formula & symmetry & case & functional & remark & result & observed \\
\hline
GaAlN$_{2}$ & P3m1, #156 & - & DD-r2SCANH with spin-orbit coupling & - & calculated band gap 4.95 eV & - \\
Cu$_{2}$ZnSnS$_{4}$ & Pc, #7 & - & DFT (r2SCAN) & - & rigidity modulus 32 GPa; E 84 GPa & - \\
HfTa$_{5}$Mo$_{6}$ & Immm, #71 & - & r2SCAN+rVV10 & - & rigidity modulus 66 GPa; E 181 GPa & - \\
alpha-Si$_{3}$N$_{4}$ & - & temperature: 300, grain: 20 & DFT (PBEsol) & - & c-axis lattice thermal conductivity at 300 K (BTE, PBEsol) 142.68 W/m-K & thermal conductivity = 59 W/(m K) (300 K) \\
B2 FeCo & Pm$\bar{3}$m, #221 & - & PBEsol, Reuss's bound at 300 K & - & PBEsol Reuss bulk modulus K$_{R}$ at 300 K 212.1 GPa & bulk modulus = 188 GPa (300 K) \\
Ca$_{3}$CdS$_{4}$ & P$\bar{4}$3m, #215 & - & DFT (r2SCAN) & - & density 2.53 g cm⁻³; E$_{compound}$ − E$_{competing}$ phases 259 meV per atom; crystal binding energy relative to isolated atoms 4.18 eV per atom & - \\
Cd$_{2}$ZnTe$_{3}$ & Cc, #9 & - & r2SCAN+rVV10 & - & κ$_{lat}$ along the a axis at 300 K from the phonon Boltzmann equation in r2SCAN 4.20 W/m-K; b-axis lattice thermal conductivity at 300 K from the Boltzmann transport equation with r2SCAN 3.79 W/m-K; phonon thermal conductivity along the c axis at 300 K from r2SCAN Boltzmann transport calculations 3.83 W/m-K; thermal-conductivity-weighted median phonon mean free path at 300 K from r2SCAN BTE calculations 156.0 nm; Tr(κ$_{L}$)/3 of the isotopically pure material at 300 K (BTE, r2SCAN functional) 3.98 W/m-K; four-phonon scattering rate of heat-carrying phonons normalized to their total rate at 300 K (Boltzmann equation, r2SCAN functional) 22.0 % & - \\
BeFe$_{2}$O$_{4}$ & Pnma, #62 & - & r2SCAN+U & - & E$_{f}$ -2.06 eV per atom & - \\
Cd$_{3}$BeS$_{4}$ & Pmn2$_{1}$, #31 & - & hybrid DFT (HSE06) & - & calculated direct band gap 2.75 eV & - \\
Ag$_{3}$TiTe$_{4}$ & Cmmm, #65 & - & r2SCAN+rVV10 & - & density 7.45 g cm⁻³; E$_{compound}$ − E$_{competing}$ phases 108 meV per atom; crystal binding energy relative to isolated atoms 3.30 eV per atom; electronic density of states at the Fermi level N(E$_{F}$) 0.36 per eV per atom & - \\
Cu$_{2}$NiGeO$_{5}$ & C2/m, #12 & - & Meep, on r2SCAN+U with the gap of HSE06 & - & wire-grid polarizer extinction ratio at 248 nm 8.3 dB; wire-grid transmission for the passed polarisation at 248 nm 69 % & - \\
Cu$_{3}$VO$_{6}$ & Cmc2$_{1}$, #36 & - & r2SCAN+U & without scattering by spins & κ$_{L}$ along a at 300 K (BTE, r2SCAN+U) 1.54 W/m-K; lattice contribution to the thermal conductivity along b at 300 K (Peierls–Boltzmann equation, r2SCAN with a Hubbard U correction) 0.69 W/m-K; lattice thermal conductivity along the c axis at 300 K (BTE, r2SCAN+U) 2.19 W/m-K; phonon thermal conductivity κ$_{ph}$ in the direction where it is highest, from the Boltzmann equation with r2SCAN+U at 300 K 2.19 W/m-K; average lattice thermal conductivity of the isotopically pure crystal at 300 K (BTE, r2SCAN+U) 1.48 W/m-K & - \\
La$_{4}$As$_{3}$S & Cmmm, #65 & - & r2SCAN, with independent particles & - & imaginary refractive index k of the film at 193 nm 2.13; refractive index n of the film at 193 nm 2.09 & - \\
CsNi$_{4}$Sb$_{2}$ & R$\bar{3}$m, #166 & - & DFT (r2SCAN) & - & mean screening shift of the Ni 2p3/2 core level -0.27 eV & - \\
Sb$_{2}$I$_{2}$F$_{11}$ & C2, #5 & - & r2SCAN+rVV10 & - & calculated band gap 0.00 eV & - \\
chalcopyrite MgSnAs$_{2}$ & - & - & r2SCAN+rVV10 & - & maximum directional lattice thermal conductivity at 300 K from the Boltzmann transport equation with r2SCAN 13.36 W/m-K & - \\
Ca$_{3}$YTi$_{4}$O$_{12}$ & Pm, #6 & - & G₀W₀@r2SCAN & - & G0W0 band narrowing at the Fermi level (r2SCAN starting point) 12 %; G0W0 occupied bandwidth (r2SCAN starting point) 0.29 eV; quasiparticle residue Z$_{F}$ at the Fermi surface in G₀W₀ starting from r2SCAN 0.513 & - \\
Sc3Mg2Pd3 & P63/mcm & - & DFT (r2SCAN) & - & V/N 18.7 A^3/atom & - \\
(10$\bar{3}$) Y$_{6}$Te$_{2}$S surface & P2$_{1}$/c, #14 & - & DFT (r2SCAN) & - & surface energy γ 0.89 J m⁻² & - \\
InWO4 & P-1 & - & DFT (r2SCAN) & - & incompressibility 186 GPa & - \\
Pb$_{4}$SiS$_{6}$ & Cc, #9 & - & r2SCAN+rVV10 & - & V/N 26.4 A^3/atom & - \\
Fe$_{4}$Ir & I4/m, #87 & - & phonons alone in PBEsol, with the spins held in order, at 300 K & - & phonon-limited electron MFP at 300 K 7.5 nm; electron-phonon resistivity ρ$_{e}$-ph at T = 300 K 15.47 uOhm cm & - \\
huntite (CaMg$_{3}$(CO$_{3}$)$_{4}$) & - & - & hybrid DFT (HSE06) & - & calculated band gap 7.03 eV & - \\
LiCuZrTe3 & C2/m & - & B3LYP & with spin-orbit coupling & E$_{compound}$ − E$_{competing}$ phases 33 meV per atom & - \\
V$_{12}$AuGa$_{3}$ & Pmmm, #47 & - & DFT (r2SCAN) & - & magnetic moment 0.00 μB/atom & - \\
NiAlTeO6 & Pc & - & r2SCAN+U & - & maximum longitudinal piezoelectric stress coefficient 0.36 C m⁻²; piezoelectric charge coefficient d$_{33}$ along the direction of its maximum 2.4 pC/N; highest piezoelectric charge constant in shear 4.4 pC/N; d$_{h}$ 1.3 pC/N; maximum effective transverse piezoelectric coefficient e$_{31}$,f 0.55 C m⁻² & - \\
AgCuZnSnTe$_{4}$ & I$\bar{4}$, #82 & temperature: 300 & DFT (r2SCAN) & - & phonon thermal conductivity along the c axis at 300 K from r2SCAN Boltzmann transport calculations 3.20 W/m-K & - \\
BaNb$_{2}$O$_{6}$ & Pmma, #51 & - & HSE06 with spin-orbit coupling & - & calculated band gap 3.27 eV & BaNb2O6 (C2221): band gap = 3.84 eV (powder, diffuse reflectance) \\
(102) Cr$_{5}$SiB$_{2}$ surface & I4/mcm, #140 & - & DFT (r2SCAN) & - & surface energy γ 2.55 J m⁻² & - \\
Gd$_{3}$GaO$_{6}$ & Cmc2$_{1}$, #36 & - & DFT (r2SCAN) & - & lowest optical phonon frequency ω$_{opt}$(Γ) 72 cm⁻¹ & - \\
cubic Hf3N4 & I-43d & - & DFT (r2SCAN) & - & density 13.02 g cm⁻³; E$_{compound}$ − E$_{competing}$ phases 87 meV per atom; crystal binding energy relative to isolated atoms 7.25 eV per atom & density = 13.06 g/cm³ (cubic (c-Hf3N4)) \\
Cu$_{3}$NbTe$_{2}$Se$_{2}$ & Cmm2, #35 & - & strained cells' levels (r2SCAN, without spin-orbit coupling) & - & valence-band deformation potential 0.9 eV & - \\